formula  space group  functional  volume [Å³/atom]  measured
In6P3Sb2As  Cm  SevenNet-0 (machine-learned potential)  30.2  -
TiRuO4  Cmmm  SevenNet-0 (machine-learned potential)  10.8  -
Sn3SiGeC3  R3m  DFT-PBE  17.5  -
xenotime-type scandium arsenate  -  SevenNet-l3i5+D3(BJ) (machine-learned potential)  11.8  -
Na2PdH4  I4/mmm  DFT-PBEsol  12.9  -
ScNbC2  R-3m  PET-OMAD-S (machine-learned potential)  11.5  -
TiMo3CN  Imm2  MACE-MPA-0 (machine-learned potential)  12.3  -
L12 AlCu3  Pm-3m  DFT-PBE  12.6  -
Sb2SeTe2  Cm  DFT-PBE  32.8  Sb2SeTe2 (R-3m): volume = 30.32 Å³/atom (302 K, diffraction)
MoFeB  P-62m  DFT-PBEsol  10.2  -
ordered W0.25Mo0.75Se0.5Te1.5  Pm  rev-vdW-DF2  24.2  -
η-MgZn2  P6_3/mmc  SevenNet-0 (machine-learned potential)  16.8  volume = 16.23 Å³/atom (diffraction)
ordered WGe0.5Si0.5  P-6m2  DFT-PBEsol  15.1  -
YCI  C2/m  DFT (LDA)  23.1  volume = 24.03 Å³/atom (diffraction)
NbAs  I41md  DFT-PBE  17.8  volume = 17.39 Å³/atom (diffraction)
CaZnF4  P4/mmm  DFT-PBEsol  11.8  CaZnF4 (I41/a): volume = 13.00 Å³/atom (diffraction)